Calculations on Li2Co9In3C4 (P6/mmm) with PBE yield a volume of 12.6 Å³/atom.
Calculations on B2NP (R3m) with PET-MAD-S 1.6 (machine-learned potential) yield a volume of 8.8 Å³/atom.
With SevenNet-0 (machine-learned potential), we obtain for BaSrTi2O6 (P4/mmm) a volume of 12.7 Å³/atom.
Calculations on TaGe2 (P6222) (-1.5% biaxial strain in the (10-10) plane) with PBE yield a volume of 16.0 Å³/atom. In the lab, unstrained TaGe2 (P6222) shows a volume of 15.79 Å³/atom (diffraction).
With r2SCAN, we obtain for α-WB (I41/amd) (+1.6% biaxial strain in the (001) plane) a volume of 10.6 Å³/atom. As measured, unstrained WB (I41/amd) has a volume of 10.27 Å³/atom (diffraction).
With PBE+D3(BJ), we obtain for CaF2 (P4/mmm) a volume of 13.6 Å³/atom. Experimentally, CaF2 (Fm-3m) has a volume of 13.59 Å³/atom (diffraction).
Calculations on WMnCo2P2 (Pmn2_1) (+1% (100) biaxial strain) with MACE-MPA-0 (machine-learned potential) yield a volume of 11.7 Å³/atom.
With PET-OMat-S (machine-learned potential), we obtain for MnFePt2 (I-4m2) (remark: not the ground state) a volume of 13.1 Å³/atom.
Calculations on cubic BP with GFN1-xTB (tight binding) yield a volume of 12.0 Å³/atom. Experimentally, BP (F-43m) has a volume of 11.68 Å³/atom (diffraction).
With MACE-MPA-0 (machine-learned potential), we obtain for Pb2ZrTiO6 (P4mm) (+2% uniaxial strain along [100]) a volume of 14.3 Å³/atom.
With PBEsol, we obtain for ZnIn2GeO6 (P-6m2) a volume of 11.9 Å³/atom.
Calculations on tetrataenite (FeNi) ([110] axis strained uniaxially by -3%) with EAM (force field) yield a volume of 10.2 Å³/atom. Measurements on unstrained FeNi (P4/mmm) find a volume of 11.49 Å³/atom (diffraction).